Calculated properties

crystal; symmetry; case; functional; result; experimental value
MgCu2; Fd-3m; -; PBE; V/N 14.5 Å³/atom; volume 14.42 Å³/atom (diffraction)
orthorhombic ordered TiGa₀.₅Al₀.₅; Cmmm; -; PBE; "electronic DOS in a window of about ±0.2 eV centered on the Fermi energy 0.824 states/eV per atom; mean Fermi speed 3.292 10⁵ m/s; arithmetic mean of the Voigt and Reuss shear moduli 67.38 GPa; isotropic Young's modulus in the Voigt–Reuss–Hill (VRH) scheme 169.0 GPa; ν_VRH 0.254; polycrystalline longitudinal sound velocity 6.402 km/s"; -
trigonal Ge₂As₂Te₅; P-3m1; under biaxial strain of -3% in the (0001) plane; LDA; V/N 25.3 Å³/atom; -
cubic KCu₃VS₄ (potassium copper vanadium sulfide); P-43m; -; PBEsol; "ρ 3.684 g cm⁻³; mean nearest-neighbor separation 2.307 angstrom; unit-cell parameter a 5.691 angstrom; mean distance d_avg of the 4 nearest atoms from the V site 2.172 angstrom"; -